{"formula": "MgGaInSe2Te2", "sg": "C2", "xc": "DFT-LDA", "volume [Å³ per atom]": 28.4}
{"formula": "BaI₂", "sg": "I4/mmm", "measured": "BaI2 (Pnma): volume 42.18 Å³/atom (diffraction)", "xc": "vdW-DF", "volume [Å³ per atom]": 48.7}